Calculated properties

ordered LaAl0.5In0.5O3 (R-3)
functional: HSE12s
theoretical VBM–CBM gap: 6.21 eV

ordered Mg2Zn0.5Hg0.5As2 (P3m1)
functional: HSE06
theoretical VBM–CBM gap: 0.63 eV

SnSi6C2Ge5 (R3m)
functional: r2SCAN
theoretical VBM–CBM gap: 0.00 eV

C6H2Cl2O4 (P2_1/c), under 6 GPa pressure
functional: r2SCAN+D3(BJ)
theoretical VBM–CBM gap: 0.88 eV

LaYFe2CSi2 (Cm), uniaxial [010] strain of +1.2%
functional: r2SCAN
theoretical VBM–CBM gap: 0.00 eV

LiScTe2 (Imm2)
functional: HSE06
theoretical VBM–CBM gap: 1.16 eV

HfWSe4 (P2/m), +0.75% (001) biaxial strain
functional: HSE06
theoretical VBM–CBM gap: 0.00 eV

rosiaite-type NiSb2O6 (P-31m)
functional: PBEsol
theoretical VBM–CBM gap: 0.72 eV
lab value: NiSb2O6 (tetragonal trirutile, P42/mnm): band gap 3.2 eV (powder, nanostructure, UV-vis absorption)

Ge2Bi2S5 (P-3m1), +2.4% biaxial strain in the (0001) plane
functional: HSE06
theoretical VBM–CBM gap: 0.79 eV

VRu2TiN4 (P3m1)
functional: TM
theoretical VBM–CBM gap: 0.00 eV

SnHg5S3TeSe2 (Cm), on the lattice of SnPb5S3TeSe2
functional: HSE06
theoretical VBM–CBM gap: 0.72 eV

AuYO2 (C2/m), fixed AuBiO2 cell
functional: r2SCAN
theoretical VBM–CBM gap: 2.85 eV

La2AlSi (Amm2)
functional: LDA
theoretical VBM–CBM gap: 0.00 eV

Cs2PtI6 (Fm-3m), -0.75% biaxial strain in the (111) plane
functional: HSE06@PBE
theoretical VBM–CBM gap: 1.24 eV
lab value: unstrained Cs2PtI6 (Fm-3m): optical gap 1.3 eV (powder, UV-vis-NIR with integrating sphere)

Sr2MgTe3 (P-3m1), P3m1 ordered phase, 33% dissimilar pairs
functional: PBEsol
theoretical VBM–CBM gap: 1.53 eV

CrOCl, nanosheet
functional: HSE06
theoretical VBM–CBM gap: 3.40 eV